Within r²SCAN, TbIrP in I41md is found to have a bulk elastic modulus of 158 GPa.
Within r²SCAN, PbHf24Si7O64 in P1 is found to have a volume of 10.7 Å³/atom.
Within r²SCAN, MnRh2Hg in P21/m is found to have a maximum local magnetic moment of 3.64 μB, a net magnetization of 0.00 T and a magnitude of the spin polarisation of the Fermi-level density of states of 0.00 %.
CsNaMnAs2O6 in P21/c was studied in r2SCAN+U, where its formation energy per atom equals -1.78 eV per atom.
Within HSE, Ba5Ta4O15 in P-3m1 is found to have a volume of 14.3 Å³/atom. Measurements on it find a volume of 14.23 Å³/atom (diffraction).
Within r²SCAN, a (0001)-oriented Zr4Be2Si2C7 surface in P-3m1 is found to have a work function of 5.22 eV.
a (10-10)-oriented Pt4InSb3 surface in P63/mmc (slab: large) was studied in BEEF-vdW, on RPBE's structures, where its energy of adsorption Ead of hydrogen at the BEEF-vdW level equals -0.16 eV, its ΔE_CO* (BEEF-vdW) equals -0.77 eV and its ΔΔE_ads(H − CO) from DFT with BEEF-vdW equals 0.61 eV.
HgZn2BeTe4 in P-4m2 was studied in r2SCAN+rVV10, where its volume equals 28.1 Å³/atom.
Within r2SCAN+rVV10, Al4PS3Cl3 in R-3m is found to have a computed band gap of 2.53 eV.
Within r2SCAN+rVV10, a (1 0 -1)-oriented Na3BiO4 surface in P2/c (against: water) is found to have an ionization potential (semilocal DFT) of 5.60 eV and an electron affinity (semilocal DFT) of 3.95 eV.
a (1 0 0)-oriented PbGaF5 surface in P212121 was studied in r²SCAN, where its surface formation energy equals 0.21 J/m^2.
The (1 1 0) surface of Cd3SiO5 (cadmium oxyorthosilicate) in P42/mcm was studied in r²SCAN, where its surface formation energy equals 0.75 J/m^2.
Sc3CO2 in Cmcm was studied in r²SCAN, where its ρ equals 4.16 g/cm³, its energy relative to the most stable decomposition products equals 289 meV/atom, its atomization energy per atom equals 6.50 eV per atom and its total density of states (TDOS) at EF equals 0.26 per eV per atom.
Within r2SCAN+rVV10, Cs2TaNiAs2 in P-4m2 is found to have a maximum local magnetic moment of 0.09 μB, a net magnetization of 0.04 T and a magnitude of the spin polarisation of the Fermi-level density of states of 2 %.
a (10-13)-oriented Li3Ru2IrAl6 surface in P-3m1 was studied in r²SCAN, where its surface formation energy equals 1.50 J/m^2.
AsSeCl in P21/c was studied in evGW0 from r2SCAN, where its minimum direct band gap (evGW0) equals 3.10 eV.
The (1 1 1) surface of TiF4 (titanium(IV) fluoride) in I41/a was studied in r2SCAN+U+rVV10, where its surface formation energy equals 0.33 J/m^2.
Within r2SCAN+U, KLi8CuCo5Si5O20 in Cc is found to have a bulk elastic modulus of 83 GPa.
Within HSE, ilmenite-type zinc metatitanate is found to have a formation energy per atom of -2.53 eV per atom. In experiments on it, the formation enthalpy is -309.1 kcal/mol, or -2.681 eV/atom (298 K).
Within r2SCAN+rVV10, 4H-ZnSe in P63mc is found to have a ρ of 5.34 g/cm³, an energy relative to the most stable decomposition products of -492 meV/atom and an atomization energy per atom of 3.02 eV per atom. In experiments on ZnSe (F-43m), the density is 5.27 g/cm³ (300 K). In experiments on ZnSe (zincblende, F-43m), the cohesive energy is 2.7 eV per atom.
Within the study of a defect in HSE06 (with r2SCAN's lattice and size correction), Ca on Na's site in Na2YF5 in Cmcm is found to have an EC − ED of the dopant (HSE06) of 0.61 eV and a deepest defect energy level above the VBM or below the CBM, whichever is closer (DFT-HSE06) of 0.61 eV.
Within r²SCAN, a (2 1 0)-oriented YbIrIn surface in Pnma is found to have an adsorption energy of the undissociated CH4 molecule with the r²SCAN meta-GGA of -0.24 eV.
Within GGA-PBEsol, Ru8GeSi7 in Pm-3m is found to have an area-weighted mean surface energy from the Wulff construction of 1.87 J/m^2, a flatness of the Wulff polyhedron of 1, an elongation ratio of the Wulff shape of 1, an equilibrium morphology sphericity of 0.93 and an E_form (5 nm NP) of -0.469 eV per atom.
MnZn15Ge16As24P8 in P1 was studied in HSEsol (remark: the magnetic order is undecided), where its net magnetization equals 0.08 μ_B/atom.
Within HSE, alpha-VTeO4 is found to have a computed minimum direct band gap of 3.50 eV.
NaSc2Al7C7 in P-6m2 was studied in r²SCAN, where its net magnetization equals 0.00 μ_B/atom.
Within MS2, Hf4Ir2Pd2Sn2SbAs in R3m is found to have a computed minimum direct band gap of 0.38 eV.
a (0 1 1)-oriented Pt4Cu2ZnAl surface in Cmmm was studied in r²SCAN, where its surface formation energy equals 1.65 J/m^2.
Within DD-r2SCANH with spin-orbit coupling, chalcopyrite-ordered InGaAs2 is found to have a DD-r²SCANH direct–fundamental gap difference Eg,dir − Eg of 0.00 eV.
Within r²SCAN, Ca2PbZrSi2O10 in P-1 is found to have a formation energy per atom of -2.92 eV per atom.
Within r²SCAN, RbLaThTiO6 in P4/nmm is found to have a shear modulus of 49 GPa and a tensile modulus of 127 GPa.
Within r²SCAN, AcRh in Cmcm is found to have a net magnetization of 0.00 μ_B/atom.